* Mg2Cd3Se5 (R-3m, No. 166): SevenNet-l3i5 (machine-learned potential) volume per atom 22.7 A^3/atom
* K3Zn2F7 (I4/mmm), +0.8% biaxial strain in the (100) plane: DFT (r2SCAN) volume per atom 14.6 A^3/atom; vs measured: unstrained K3Zn2F7 (I4/mmm): volume = 14.60 Å³/atom (diffraction)
* HfNi2Si2 (I4/mmm, No. 139), at 10 GPa: DFT (PBEsol) volume per atom 12.6 A^3/atom
* TiHfIr2 (P4/mmm, No. 123): DFT (r2SCAN) volume per atom 16.0 A^3/atom
* CsCl-type FeV, -2% biaxial strain in the (001) plane: DFT (r2SCAN) (remark: doubtful) volume per atom 12.3 A^3/atom; vs measured: unstrained FeV (Pm-3m): volume = 12.32 Å³/atom (diffraction)
* SrPdO3 (C2/m, No. 12), +2% biaxial strain in the (010) plane: DFT (r2SCAN) volume per atom 13.9 A^3/atom
* Hf2ZrCN2 (P3m1, No. 156), +1.5% uniaxial strain along [11-20]: DFT (r2SCAN) volume per atom 12.2 A^3/atom
* Ca2Cu4Te3Se (Cm, No. 8): SevenNet-l3i5+D3(BJ) (machine-learned potential) volume per atom 21.9 A^3/atom
* AgAl (Pnma): hybrid DFT (HSE06) volume per atom 17.3 A^3/atom; vs measured: AgAl (R-3m): volume = 17.18 Å³/atom (diffraction)
* Zn4S3O (P63mc): PET-MAD-S 1.6 (machine-learned potential) volume per atom 17.3 A^3/atom
* CoPdNi2N (P4/mmm, No. 123): hybrid DFT (HSE06) volume per atom 11.3 A^3/atom
* KTlGeCl6 (F-43m, No. 216): r2SCAN+rVV10 volume per atom 25.0 A^3/atom